Relaxed structures from a DFT study of interstitial Ag in BN (F-43m)

They can include metastable forms and reference structures, such as a clean host or a free molecule. Learned potentials proposed many of the starting structures, and made any amorphous part.

A periodic cell (AgB64N64, charge -2, net moment 1 μB), relaxed in HSE06 with forces of up to 0.31 eV/Å left:
129
Lattice="-7.2194 0 7.2194 0 7.2194 7.2194 -7.2194 7.2194 0" pbc="T T T"
B -1.785 1.779 0.015
B -3.584 3.611 0.062
B -3.561 1.777 1.805
B -4.39 5.57 1.823
B -9.023 7.206 1.82
B -5.473 7.237 1.823
B -7.202 8.994 1.819
N -2.485 2.493 2.535
N -5.13 4.63 2.576
N -6.441 6.377 2.741
N -8.102 8.085 2.732
Ag -3.633 3.79 3.434
B -9.03 5.4 3.638
B -5.587 5.436 3.646
B -3.591 7.146 3.596
B -10.825 7.213 3.634
B -7.26 7.224 3.636
B -8.997 8.987 3.597
B -5.397 8.992 3.632
B -7.181 10.796 3.643
B -5.428 1.778 3.657
N -4.514 6.291 4.518
N -9.93 8.106 4.531
N -6.315 8.104 4.536
N -8.104 9.908 4.53
N -6.377 4.492 4.571
N -8.145 6.304 4.551
N -4.652 2.563 4.658
N -2.483 4.687 4.726
B -7.214 1.786 5.438
B -9.021 3.589 5.444
B -5.428 3.564 5.446
B -7.231 5.392 5.447
B -3.561 5.419 5.445
B -12.638 7.205 5.436
B -9.04 7.203 5.447
B -5.399 7.199 5.425
B -1.785 7.209 5.443
B -10.866 9.006 5.435
B -7.216 9.006 5.432
B -3.594 8.999 5.439
B -7.204 12.623 5.445
B -10.826 5.396 5.455
B -8.996 10.843 5.454
B -5.398 10.805 5.45
N -8.099 4.492 6.328
N -4.496 4.492 6.33
N -6.303 6.299 6.332
N -11.73 8.094 6.344
N -8.121 8.099 6.339
N -4.506 8.106 6.332
N -9.93 9.907 6.332
N -6.316 9.901 6.332
N -6.326 2.69 6.352
N -9.93 6.285 6.362
N -2.704 6.335 6.363
N -8.101 11.706 6.355
B -7.188 3.578 7.233
B -8.963 5.381 7.235
B -5.392 5.392 7.229
B -10.876 7.191 7.242
B -7.196 7.202 7.236
B -3.595 7.205 7.235
B -12.639 9.003 7.239
B -9.041 8.991 7.237
B -5.399 9.016 7.239
B -10.824 10.806 7.227
B -7.257 10.803 7.215
B -9.023 12.622 7.234
B -5.492 12.629 7.18
B -7.231 14.431 7.232
N -11.961 6.427 7.979
N -8.032 2.655 8.103
N -9.711 4.407 8.111
N -6.285 4.489 8.136
N -8.072 6.299 8.137
N -4.501 6.3 8.139
N -13.567 8.132 8.138
N -6.303 8.107 8.138
N -2.705 8.078 8.105
N -11.722 9.9 8.138
N -8.144 9.889 8.133
N -4.514 9.926 8.144
N -9.925 11.712 8.138
N -6.428 11.7 8.055
N -8.141 13.527 8.131
N -9.931 8.071 8.154
B -8.889 3.494 9.006
B -5.393 7.21 9.047
B -10.826 8.987 9.044
B -7.23 8.995 9.047
B -12.616 10.799 9.045
B -9.03 10.801 9.041
B -5.594 10.787 8.995
B -10.822 12.616 9.043
B -7.268 12.629 9.034
B -7.176 5.386 9.053
B -8.953 7.206 9.062
B -10.225 5.192 9.267
N -6.286 6.302 9.949
N -11.72 8.094 9.934
N -8.094 8.114 9.947
N -4.497 8.109 9.946
N -13.508 9.892 9.949
N -9.925 9.9 9.946
N -6.376 9.87 9.944
N -11.718 11.709 9.949
N -8.141 11.71 9.946
N -9.926 13.52 9.945
N -8.029 4.473 9.965
N -9.676 6.332 10.044
B -7.187 7.21 10.862
B -9.021 8.996 10.853
B -10.821 10.803 10.855
B -7.241 10.803 10.857
B -12.616 12.615 10.86
B -8.875 5.438 10.953
N -6.325 8.091 11.748
N -8.026 6.338 11.79
N -9.918 8.095 11.752
N -11.718 9.902 11.757
N -8.133 9.902 11.757
N -13.507 11.708 11.766
N -9.927 11.711 11.758
N -11.723 13.519 11.759
N -8.119 8.111 13.55
N -13.571 13.523 13.521
N -9.919 9.907 13.564
N -11.722 11.721 13.573

A periodic cell (AgB64N64, charge -3), relaxed in HSE06 with forces of up to 0.19 eV/Å left:
129
Lattice="-7.2194 0 7.2194 0 7.2194 7.2194 -7.2194 7.2194 0" pbc="T T T"
B -1.777 1.785 0.014
B -7.227 7.219 0.016
B -3.575 3.602 0.051
B -3.558 1.775 1.8
B -9.022 7.206 1.817
B -5.476 7.233 1.823
B -7.197 8.999 1.821
B -4.379 5.707 1.999
N -2.484 2.493 2.533
N -5.127 4.625 2.59
N -6.467 6.367 2.745
N -8.103 8.088 2.731
B -3.905 6.783 3.197
Ag -3.634 3.78 3.432
B -9.029 5.398 3.64
B -10.822 7.213 3.635
B -7.262 7.225 3.634
B -8.995 8.99 3.596
B -5.382 8.992 3.632
B -7.176 10.8 3.64
B -5.427 1.78 3.66
B -5.62 5.404 3.663
N -4.559 6.256 4.513
N -9.93 8.108 4.532
N -6.314 8.107 4.533
N -8.104 9.913 4.529
N -6.395 4.478 4.583
N -8.147 6.305 4.555
N -4.652 2.562 4.666
N -2.486 4.695 4.723
B -7.215 1.792 5.445
B -9.012 3.589 5.45
B -3.567 5.436 5.432
B -12.636 7.206 5.439
B -5.386 7.199 5.41
B -10.865 9.007 5.442
B -7.212 9.008 5.429
B -5.388 10.802 5.446
B -7.199 12.631 5.445
B -5.43 3.566 5.452
B -10.822 5.394 5.455
B -7.231 5.392 5.455
B -9.039 7.204 5.451
B -8.996 10.854 5.454
N -8.098 4.499 6.337
N -4.495 4.494 6.331
N -6.301 6.302 6.332
N -8.12 8.101 6.34
N -4.498 8.105 6.328
N -9.929 9.911 6.335
N -6.312 9.902 6.33
N -6.321 2.693 6.358
N -9.928 6.286 6.364
N -2.704 6.341 6.358
N -11.73 8.093 6.351
N -8.099 11.713 6.356
B -7.184 3.582 7.237
B -8.964 5.383 7.237
B -5.39 5.396 7.228
B -7.191 7.202 7.236
B -3.593 7.208 7.227
B -12.64 9.005 7.248
B -9.04 8.993 7.243
B -5.391 9.012 7.231
B -10.826 10.811 7.23
B -7.252 10.808 7.214
B -9.028 12.63 7.232
B -5.481 12.629 7.189
B -10.878 7.184 7.254
N -11.954 6.41 7.988
N -8.029 2.664 8.108
N -9.727 4.4 8.097
N -6.282 4.493 8.138
N -8.066 6.302 8.134
N -4.499 6.302 8.14
N -13.577 8.136 8.13
N -6.299 8.108 8.138
N -2.7 8.079 8.104
N -11.719 9.907 8.14
N -8.14 9.892 8.137
N -4.508 9.925 8.14
N -9.926 11.714 8.14
N -6.417 11.702 8.054
N -8.141 13.527 8.13
N -9.931 8.072 8.161
B -8.889 3.497 9.006
B -5.391 7.211 9.047
B -12.613 10.802 9.046
B -9.033 10.799 9.049
B -5.58 10.797 8.996
B -10.821 12.618 9.043
B -7.269 12.63 9.037
B -7.173 5.389 9.055
B -8.949 7.207 9.072
B -10.829 8.989 9.059
B -7.228 8.995 9.055
B -10.221 5.166 9.238
N -11.755 8.128 9.908
N -4.494 8.11 9.948
N -6.37 9.873 9.946
N -11.715 11.712 9.95
N -8.143 11.709 9.948
N -9.925 13.52 9.948
N -8.024 4.473 9.965
N -9.645 6.304 10.016
N -6.283 6.305 9.951
N -8.089 8.116 9.953
N -13.505 9.899 9.952
N -9.924 9.902 9.953
B -7.188 7.216 10.867
B -9.03 8.985 10.892
B -10.817 10.798 10.858
B -7.242 10.801 10.865
B -12.613 12.616 10.859
B -8.873 5.453 10.956
N -8.02 6.346 11.794
N -6.321 8.094 11.754
N -9.84 8.172 11.825
N -11.71 9.905 11.757
N -8.114 9.92 11.762
N -13.501 11.71 11.765
N -9.923 11.712 11.761
N -11.719 13.52 11.759
B -10.773 8.986 12.643
B -9.017 7.25 12.65
N -13.559 13.525 13.526
N -8.099 8.115 13.569
N -9.911 9.925 13.578
N -11.718 11.719 13.571

A periodic cell (AgB64N64, charge +4, net moment 1 μB), relaxed in HSE06 with forces of up to 0.11 eV/Å left:
129
Lattice="-7.2194 0 7.2194 0 7.2194 7.2194 -7.2194 7.2194 0" pbc="T T T"
B -0.011 0.012 0.01
B -1.809 1.81 0.001
B -3.609 3.61 0.01
B -5.419 5.421 0.029
B -3.607 1.838 1.799
B -5.418 3.624 1.825
B -1.837 3.608 1.799
B -7.215 5.422 1.825
B -3.623 5.419 1.825
B -9.001 7.233 1.799
B -5.421 7.217 1.825
B -7.232 9.003 1.799
N -2.713 2.715 2.711
N -4.518 4.519 2.722
N -6.321 6.322 2.722
N -8.125 8.126 2.711
B -3.528 0.091 3.581
B -5.417 1.842 3.631
B -1.809 1.811 3.586
B -0.091 3.53 3.581
B -7.219 3.621 3.63
B -3.622 3.623 3.622
B -8.998 5.422 3.631
B -5.419 5.42 3.624
B -1.84 5.418 3.631
B -7.217 7.218 3.623
B -3.619 7.22 3.631
B -5.421 8.999 3.631
N -4.514 2.719 4.531
N -6.321 4.519 4.529
N -2.718 4.515 4.531
N -8.121 6.325 4.531
N -4.518 6.322 4.528
N -6.324 8.122 4.531
N -9.884 8.174 4.549
N -8.173 9.885 4.549
B -7.232 1.819 5.434
B -3.607 1.846 5.449
B -9.021 3.607 5.434
B -5.424 3.617 5.418
B -1.844 3.609 5.449
B -7.223 5.415 5.418
B -3.615 5.425 5.418
B -8.994 7.232 5.449
B -5.414 7.224 5.419
B -1.818 7.234 5.434
B -7.231 8.994 5.449
B -3.606 9.021 5.434
B -5.382 0.117 5.493
B -0.115 5.384 5.492
B -10.723 5.456 5.492
B -5.457 10.723 5.492
N -6.322 2.72 6.339
N -8.12 4.517 6.339
N -4.514 4.516 6.325
N -6.324 6.325 6.325
N -2.719 6.324 6.339
N -8.123 8.124 6.349
N -4.516 8.121 6.339
N -9.935 9.936 6.349
N -9.883 6.342 6.381
N -11.718 8.177 6.382
N -6.34 9.883 6.382
N -8.174 11.718 6.382
B -5.419 5.42 7.116
B -7.271 3.568 7.192
B -9.03 5.412 7.247
B -7.229 7.23 7.234
B -3.568 7.272 7.192
B -12.646 9.029 7.247
B -5.412 9.03 7.247
B -10.829 10.83 7.234
B -9.028 12.648 7.247
B -10.823 7.237 7.276
B -9.029 9.03 7.258
B -7.235 10.823 7.277
N -8.127 2.713 8.129
N -9.941 4.517 8.127
N -11.736 6.323 8.138
N -8.158 6.329 8.123
N -13.542 8.117 8.127
N -2.712 8.128 8.129
N -6.328 8.159 8.123
N -11.73 9.901 8.123
N -4.516 9.942 8.127
N -9.9 11.731 8.123
N -6.322 11.737 8.137
N -8.116 13.543 8.127
N -6.289 4.551 8.175
N -4.549 6.29 8.176
N -9.927 8.132 8.16
N -8.131 9.927 8.16
B -7.377 5.444 9.018
B -5.444 7.378 9.018
B -12.614 10.682 9.018
B -10.681 12.616 9.018
B -5.419 5.42 9.117
B -9.048 7.232 9.059
B -10.827 9.01 9.059
B -7.231 9.05 9.059
B -9.01 10.828 9.059
N -6.396 6.398 9.782
N -11.662 11.662 9.782
N -8.154 4.512 9.936
N -9.938 6.32 9.946
N -11.739 8.121 9.947
N -4.51 8.155 9.936
N -13.548 9.905 9.936
N -6.319 9.939 9.947
N -8.12 11.74 9.946
N -9.904 13.549 9.935
N -8.131 8.132 9.957
N -9.927 9.928 9.957
B -7.264 7.266 10.876
B -9.029 9.03 10.862
B -10.793 10.794 10.876
Ag -12.638 12.64 11.339
N -8.133 6.307 11.747
N -6.305 8.135 11.747
N -11.752 9.925 11.747
N -9.925 11.753 11.747
N -9.933 8.126 11.75
N -8.124 9.935 11.751
N -13.855 11.423 11.943
N -11.422 13.856 11.943
N -8.125 8.127 13.543
N -9.932 9.933 13.544
N -11.756 11.756 13.527
N -13.521 13.523 13.527

A periodic cell (AgB64N64, charge +3), relaxed in HSE06:
129
Lattice="-7.2194 0 7.2194 0 7.2194 7.2194 -7.2194 7.2194 0" pbc="T T T"
B -0.005 0.006 0.005
B -1.809 1.811 0.003
B -3.614 3.615 0.004
B -5.419 5.42 0.021
B -3.609 1.838 1.805
B -5.418 3.624 1.82
B -1.837 3.61 1.805
B -7.215 5.421 1.821
B -3.623 5.419 1.82
B -9.001 7.231 1.805
B -5.42 7.216 1.821
B -7.23 9.002 1.805
N -2.716 2.717 2.709
N -4.519 4.52 2.72
N -6.319 6.321 2.72
N -8.122 8.123 2.709
B -3.511 0.109 3.621
B -5.415 1.84 3.63
B -1.81 1.811 3.615
B -0.108 3.513 3.621
B -7.219 3.62 3.629
B -3.62 3.621 3.619
B -8.999 5.425 3.63
B -5.419 5.42 3.621
B -1.839 5.416 3.63
B -7.219 7.22 3.619
B -3.619 7.22 3.629
B -5.423 9 3.63
N -4.514 2.721 4.531
N -6.32 4.519 4.528
N -2.72 4.515 4.531
N -8.119 6.325 4.531
N -4.518 6.321 4.528
N -6.324 8.12 4.531
N -9.874 8.185 4.523
N -8.183 9.876 4.523
B -7.229 1.817 5.433
B -9.023 3.61 5.433
B -5.423 3.616 5.42
B -7.224 5.417 5.42
B -3.614 5.424 5.42
B -9.001 7.243 5.438
B -5.415 7.225 5.42
B -1.816 7.23 5.433
B -7.241 9.002 5.439
B -3.609 9.024 5.433
B -10.816 9.058 5.439
B -9.057 10.818 5.438
B -10.727 5.479 5.481
B -12.578 7.332 5.481
B -5.479 10.728 5.481
B -7.331 12.581 5.481
N -6.322 2.721 6.341
N -8.119 4.518 6.341
N -4.515 4.516 6.328
N -6.324 6.325 6.328
N -2.72 6.323 6.341
N -8.124 8.125 6.347
N -4.517 8.12 6.341
N -9.934 9.936 6.347
N -9.882 6.343 6.378
N -11.716 8.178 6.378
N -6.341 9.882 6.379
N -8.176 11.717 6.379
B -5.419 5.42 7.129
B -7.269 3.571 7.198
B -9.032 5.42 7.245
B -7.231 7.232 7.234
B -3.57 7.27 7.198
B -12.639 9.027 7.245
B -5.419 9.033 7.245
B -10.827 10.828 7.234
B -9.026 12.641 7.245
B -10.822 7.237 7.269
B -9.029 9.03 7.253
B -7.235 10.823 7.269
N -8.127 2.713 8.129
N -9.942 4.518 8.125
N -11.736 6.323 8.135
N -8.158 6.329 8.125
N -13.541 8.117 8.125
N -2.712 8.128 8.129
N -6.328 8.158 8.125
N -11.729 9.901 8.125
N -4.517 9.943 8.125
N -9.9 11.73 8.125
N -6.322 11.737 8.135
N -8.115 13.542 8.125
N -6.287 4.553 8.182
N -4.552 6.288 8.182
N -9.926 8.132 8.159
N -8.131 9.927 8.159
B -7.377 5.445 9.026
B -5.445 7.378 9.027
B -12.613 10.681 9.027
B -10.68 12.615 9.027
B -9.049 7.232 9.058
B -10.826 9.01 9.058
B -7.231 9.05 9.058
B -9.009 10.827 9.058
B -5.419 5.42 9.154
N -6.397 6.397 9.791
N -11.66 11.662 9.79
N -8.157 4.511 9.937
N -9.939 6.32 9.945
N -11.738 8.119 9.945
N -4.51 8.158 9.937
N -13.548 9.902 9.937
N -6.319 9.941 9.945
N -8.118 11.739 9.945
N -9.9 13.549 9.937
N -8.13 8.131 9.958
N -9.928 9.929 9.957
B -7.26 7.261 10.879
B -9.029 9.03 10.861
B -10.798 10.799 10.88
Ag -12.639 12.639 11.372
N -8.136 6.306 11.748
N -6.305 8.137 11.748
N -11.753 9.923 11.748
N -9.922 11.754 11.748
N -9.933 8.125 11.751
N -8.124 9.935 11.751
N -13.849 11.43 11.915
N -11.428 13.85 11.915
N -8.125 8.126 13.543
N -9.933 9.934 13.543
N -11.756 11.757 13.524
N -13.521 13.523 13.524

A periodic cell (AgB64N64, charge +4, net moment 1 μB), relaxed in DD-RSH-CAM with forces of up to 0.13 eV/Å left:
129
Lattice="-7.2194 0 7.2194 0 7.2194 7.2194 -7.2194 7.2194 0" pbc="T T T"
B -0.012 0.013 0.014
B -1.809 1.811 0.003
B -3.607 3.608 0.014
B -5.419 5.42 0.03
B -3.606 1.837 1.801
B -5.416 3.625 1.825
B -1.836 3.608 1.801
B -7.215 5.423 1.824
B -3.623 5.418 1.824
B -9.002 7.233 1.801
B -5.422 7.216 1.824
B -7.232 9.003 1.801
N -2.713 2.714 2.711
N -4.516 4.518 2.723
N -6.322 6.323 2.723
N -8.126 8.127 2.711
B -3.53 0.09 3.581
B -5.415 1.843 3.631
B -1.81 1.811 3.588
B -0.089 3.531 3.581
B -7.219 3.621 3.629
B -3.62 3.622 3.624
B -8.997 5.424 3.63
B -5.419 5.42 3.623
B -1.841 5.417 3.63
B -7.218 7.219 3.623
B -3.62 7.22 3.629
B -5.423 8.998 3.631
N -4.513 2.719 4.533
N -6.321 4.519 4.527
N -2.717 4.515 4.533
N -8.121 6.326 4.533
N -4.517 6.322 4.528
N -6.325 8.122 4.533
N -9.885 8.174 4.549
N -8.173 9.886 4.548
B -7.233 1.819 5.433
B -9.021 3.607 5.433
B -5.425 3.617 5.418
B -7.223 5.415 5.418
B -3.615 5.426 5.419
B -5.414 7.224 5.418
B -1.817 7.234 5.433
B -3.606 9.022 5.433
B -5.381 0.122 5.494
B -3.606 1.847 5.45
B -1.845 3.607 5.45
B -0.119 5.383 5.493
B -10.719 5.457 5.493
B -8.993 7.234 5.45
B -7.232 8.994 5.45
B -5.457 10.719 5.494
N -6.323 2.719 6.339
N -8.121 4.516 6.339
N -4.514 4.516 6.325
N -6.324 6.325 6.325
N -2.718 6.324 6.339
N -4.515 8.121 6.339
N -9.882 6.34 6.381
N -8.121 8.123 6.351
N -11.719 8.178 6.381
N -9.936 9.937 6.351
N -6.339 9.882 6.381
N -8.176 11.72 6.381
B -5.419 5.42 7.115
B -7.273 3.566 7.188
B -9.03 5.413 7.247
B -7.228 7.23 7.236
B -3.565 7.274 7.188
B -12.644 9.029 7.248
B -5.413 9.031 7.248
B -10.829 10.83 7.236
B -9.028 12.646 7.247
B -10.822 7.237 7.275
B -9.029 9.03 7.257
B -7.235 10.823 7.275
N -8.126 2.713 8.128
N -9.939 4.516 8.128
N -11.735 6.324 8.137
N -8.158 6.328 8.123
N -13.543 8.12 8.128
N -2.712 8.127 8.128
N -6.326 8.159 8.123
N -11.731 9.901 8.124
N -4.515 9.94 8.128
N -9.9 11.732 8.123
N -6.323 11.736 8.137
N -8.119 13.544 8.128
N -6.288 4.552 8.174
N -4.551 6.289 8.174
N -9.927 8.132 8.159
N -8.131 9.928 8.159
B -7.376 5.444 9.017
B -5.444 7.378 9.017
B -12.614 10.682 9.017
B -10.682 12.616 9.017
B -5.419 5.42 9.119
B -9.048 7.233 9.058
B -10.826 9.011 9.058
B -7.232 9.049 9.058
B -9.01 10.827 9.058
N -6.396 6.398 9.776
N -11.662 11.662 9.776
N -8.151 4.51 9.934
N -9.937 6.32 9.945
N -11.739 8.122 9.945
N -4.509 8.153 9.935
N -13.548 9.907 9.935
N -6.319 9.938 9.945
N -8.121 11.74 9.945
N -9.906 13.549 9.935
N -8.129 8.13 9.958
N -9.929 9.93 9.958
B -7.264 7.265 10.879
B -9.029 9.03 10.861
B -10.794 10.794 10.879
Ag -12.639 12.639 11.346
N -8.134 6.306 11.747
N -9.933 8.126 11.75
N -6.304 8.135 11.746
N -11.754 9.925 11.746
N -8.125 9.934 11.75
N -9.924 11.754 11.746
N -13.857 11.421 11.942
N -11.42 13.858 11.942
N -8.125 8.126 13.544
N -9.933 9.934 13.544
N -11.756 11.756 13.527
N -13.521 13.523 13.527

A periodic cell (AgB64N64, charge +3, net moment 2 μB), relaxed in DD-RSH-CAM with forces of up to 0.14 eV/Å left:
129
Lattice="-7.2194 0 7.2194 0 7.2194 7.2194 -7.2194 7.2194 0" pbc="T T T"
B -1.805 1.806 0.013
B -3.608 3.609 0.029
B -5.414 5.416 0.041
B -7.221 7.222 0.029
B -3.605 1.825 1.819
B -5.413 3.616 1.834
B -1.823 3.606 1.819
B -7.214 5.417 1.834
B -3.615 5.414 1.834
B -9.006 7.225 1.819
B -5.416 7.215 1.834
B -7.224 9.007 1.819
N -2.708 2.709 2.722
N -4.513 4.514 2.731
N -6.316 6.317 2.731
N -8.121 8.122 2.722
B -5.416 1.826 3.64
B -7.218 3.612 3.636
B -3.614 3.615 3.629
B -9.005 5.414 3.64
B -5.415 5.416 3.63
B -1.824 5.417 3.64
B -7.215 7.216 3.63
B -3.611 7.219 3.636
B -10.764 7.286 3.629
B -9.024 9.025 3.618
B -5.412 9.005 3.64
B -7.284 10.765 3.629
N -4.512 2.711 4.535
N -6.318 4.512 4.532
N -2.71 4.513 4.535
N -8.12 6.318 4.535
N -4.511 6.319 4.532
N -6.317 8.12 4.535
N -9.887 8.162 4.541
N -8.161 9.888 4.541
B -7.229 1.807 5.438
B -9.024 3.602 5.438
B -5.421 3.607 5.421
B -7.223 5.41 5.421
B -3.606 5.422 5.421
B -9.001 7.226 5.449
B -5.408 7.224 5.421
B -1.805 7.23 5.438
B -10.823 9.048 5.449
B -7.225 9.002 5.449
B -3.6 9.024 5.438
B -9.047 10.824 5.449
B -10.749 5.439 5.512
B -12.609 7.301 5.512
B -5.439 10.749 5.512
B -7.299 12.611 5.512
N -6.32 2.712 6.342
N -8.119 4.51 6.342
N -4.508 4.51 6.321
N -6.32 6.322 6.321
N -2.711 6.321 6.342
N -8.12 8.121 6.345
N -4.509 8.12 6.342
N -9.928 9.929 6.345
N -9.884 6.328 6.386
N -11.722 8.166 6.386
N -6.327 9.884 6.386
N -8.164 11.723 6.386
B -5.414 5.415 7.109
B -7.266 3.564 7.197
B -9.032 5.411 7.249
B -7.229 7.231 7.23
B -3.563 7.268 7.197
B -12.638 9.017 7.249
B -5.41 9.033 7.249
B -10.819 10.82 7.23
B -9.016 12.64 7.249
B -10.821 7.228 7.278
B -9.024 9.025 7.255
B -7.227 10.822 7.279
N -8.12 2.71 8.139
N -9.93 4.511 8.143
N -8.165 6.326 8.113
N -13.539 8.119 8.143
N -2.709 8.121 8.14
N -6.325 8.166 8.113
N -11.724 9.884 8.113
N -4.51 9.931 8.143
N -9.884 11.724 8.113
N -8.118 13.54 8.144
N -6.283 4.548 8.164
N -11.731 6.319 8.152
N -4.546 6.283 8.164
N -9.922 8.127 8.16
N -8.126 9.924 8.16
N -6.317 11.732 8.151
B -7.377 5.459 9.009
B -5.459 7.379 9.01
B -12.59 10.672 9.01
B -10.671 12.591 9.009
B -5.415 5.416 9.092
B -9.046 7.229 9.059
B -10.82 9.004 9.058
B -7.228 9.047 9.058
B -9.003 10.821 9.058
N -6.417 6.42 9.726
N -11.631 11.63 9.726
N -8.135 4.518 9.947
N -4.517 8.136 9.947
N -13.531 9.914 9.947
N -9.914 13.532 9.947
N -9.93 6.318 9.954
N -11.731 8.119 9.954
N -8.128 8.129 9.956
N -9.921 9.921 9.956
N -6.317 9.932 9.954
N -8.118 11.733 9.954
B -7.252 7.254 10.87
B -9.024 9.025 10.861
B -10.796 10.796 10.87
Ag -12.633 12.635 11.204
N -8.119 6.306 11.754
N -9.926 8.123 11.756
N -6.304 8.121 11.754
N -11.744 9.93 11.754
N -8.122 9.928 11.756
N -9.929 11.745 11.754
N -13.824 11.444 12.005
N -11.444 13.826 12.005
N -8.121 8.122 13.556
N -9.927 9.928 13.556
N -11.739 11.74 13.562
N -13.529 13.53 13.562

A periodic cell (AgB64N64, charge +2, net moment 1 μB), relaxed in DD-RSH-CAM with forces of up to 0.41 eV/Å left:
129
Lattice="-7.2194 0 7.2194 0 7.2194 7.2194 -7.2194 7.2194 0" pbc="T T T"
B -5.419 5.422 1.663
N -2.712 2.715 2.691
N -4.552 4.555 2.654
N -6.286 6.288 2.654
N -8.126 8.129 2.691
B -1.81 1.812 3.606
B -3.568 3.57 3.631
B -7.27 7.273 3.631
B -5.419 5.422 3.696
N -4.516 2.719 4.485
N -6.324 4.517 4.499
N -2.717 4.518 4.485
N -8.122 6.326 4.485
N -4.515 6.326 4.499
N -9.934 8.127 4.497
N -6.323 8.124 4.485
N -8.124 9.936 4.497
B -3.61 1.811 5.398
B -5.415 3.614 5.407
B -1.808 3.613 5.398
B -7.227 5.426 5.407
B -3.612 5.418 5.407
B -9.03 7.231 5.398
B -5.423 7.229 5.407
B -7.228 9.032 5.398
N -6.323 2.72 6.293
N -8.121 4.518 6.293
N -4.517 4.52 6.295
N -9.929 6.308 6.295
N -6.321 6.324 6.295
N -2.717 6.325 6.293
N -11.752 8.132 6.296
N -8.125 8.128 6.293
N -4.516 8.124 6.293
N -9.932 9.935 6.293
N -6.306 9.931 6.295
N -8.129 11.755 6.295
B -5.421 1.832 7.196
B -7.22 3.621 7.205
B -3.617 3.62 7.198
B -9.009 5.42 7.196
B -5.419 5.422 7.204
B -1.829 5.424 7.196
B -7.222 7.224 7.198
B -3.618 7.223 7.205
B -10.808 7.252 7.176
B -9.029 9.032 7.19
B -5.417 9.012 7.196
B -7.249 10.811 7.175
N -8.123 2.718 8.11
N -9.908 4.519 8.104
N -6.32 4.521 8.1
N -8.12 6.324 8.096
N -4.518 6.322 8.1
N -9.928 8.133 8.088
N -6.321 8.123 8.096
N -2.715 8.126 8.11
N -13.541 8.152 8.104
N -11.736 9.94 8.096
N -8.13 9.93 8.088
N -4.516 9.91 8.104
N -9.937 11.739 8.096
N -8.149 13.544 8.105
N -11.642 6.418 8.31
N -6.415 11.644 8.31
B -7.227 1.835 9.015
B -9.006 3.615 9.015
B -5.419 3.624 9.005
B -7.217 5.422 9.004
B -3.621 5.422 9.005
B -10.679 5.458 9.035
B -9.009 7.234 8.993
B -5.419 7.22 9.004
B -1.832 7.229 9.015
B -12.602 7.381 9.035
B -7.231 9.012 8.993
B -3.612 9.009 9.015
B -10.826 9.051 8.993
B -5.455 10.682 9.034
B -9.048 10.829 8.993
B -7.378 12.605 9.035
N -8.119 4.519 9.91
N -9.89 6.33 9.929
N -6.323 6.325 9.901
N -8.131 8.134 9.886
N -4.516 8.121 9.911
N -11.73 8.17 9.929
N -13.541 9.941 9.911
N -9.926 9.929 9.886
N -6.327 9.893 9.929
N -11.735 11.738 9.901
N -8.167 11.733 9.929
N -9.939 13.544 9.911
B -7.218 3.623 10.817
B -9.02 5.424 10.804
B -5.419 5.422 10.805
B -10.824 7.237 10.817
B -7.234 7.237 10.781
B -3.62 7.221 10.817
B -12.636 9.04 10.804
B -9.029 9.032 10.796
B -5.421 9.023 10.804
B -10.824 10.826 10.781
B -7.234 10.827 10.817
B -9.037 12.639 10.804
N -8.174 6.337 11.662
N -9.933 8.127 11.699
N -6.334 8.177 11.661
N -11.724 9.886 11.661
N -8.124 9.936 11.699
N -9.883 11.726 11.661
N -13.529 11.75 11.715
N -11.748 13.532 11.715
B -7.303 5.486 12.562
B -9.049 7.241 12.607
B -5.483 7.306 12.563
B -10.819 9.012 12.607
B -7.239 9.052 12.607
B -12.574 10.757 12.563
B -9.009 10.822 12.606
B -10.755 12.577 12.562
N -11.435 11.437 13.315
N -13.844 13.847 13.314
N -8.183 8.185 13.518
N -9.875 9.878 13.518
Ag -12.635 12.638 13.992
B -7.304 7.307 14.4
B -9.029 9.032 14.424
B -10.755 10.757 14.399
